Simulation summary

compound & symmetry & system & method & remark & average volume per atom [Å³/atom] & measured \\
\hline
cubic In₂CaO₄ & Fd3̄m, No. 227 & - & r2SCAN meta-GGA & - & 14.3 & - \\
inverse perovskite InSc₃N & - & - & HSE06 hybrid DFT & - & 17.6 & volume = 17.60 Å³/atom (diffraction) \\
tetragonal GaInCu₂Se₄ & I4̄, No. 82 & - & PET-OMAD-S (machine-learned potential) & - & 22.8 & - \\
monoclinic AlInAu₂S₂Se₂ & C2, No. 5 & - & r2SCANh & - & 24.9 & - \\
orthorhombic GaLa₃Mg₂ & Cmmm, No. 65 & - & optB88-vdW & - & 29.3 & - \\
CdSe & R-3m & - & r2SCAN+rVV10+SOC & - & 29.8 & CdSe (P63mc): volume = 28.05 Å³/atom (diffraction) \\
cubic Pb₄Cr & Im3̄m, No. 229 & - & HISS & not the ground state & 30.2 & - \\
chalcopyrite ZnSiP₂ & - & under uniaxial strain of -3% in the [110] direction & r2SCAN+D3(BJ)-ATM & - & 18.4 & - \\
monoclinic BeMgO₂ & Cm, No. 8 & - & r2SCAN meta-GGA & - & 9.2 & - \\
orthorhombic AuTa & Cmme, No. 67 & external pressure of 5 GPa & MACE-MPA-0 (machine-learned potential) & - & 17.5 & - \\
tetragonal TiScMg & I4mm, No. 107 & - & r2SCAN meta-GGA & - & 21.2 & - \\
monoclinic AsSeCl & P2₁/m, No. 11 & - & r2SCAN+D3(BJ) & - & 24.6 & - \\
monoclinic Mg₃LiTlO₄ & Cm, No. 8 & - & LAK & - & 12.9 & - \\
tetragonal CuLiFrPo₂ & I4̄m2, No. 119 & - & DFT (PBEsol) & - & 31.1 & - \\
tetragonal W₇Mo & P4/mmm, No. 123 & - & PET-OMAD-S (machine-learned potential) & - & 15.7 & - \\
hexagonal CoTlCl₃ & P6₃/mmc, No. 194 & (101̄0) plane strained biaxially by -2.4% & PET-OMat-S (machine-learned potential) & - & 24.4 & - \\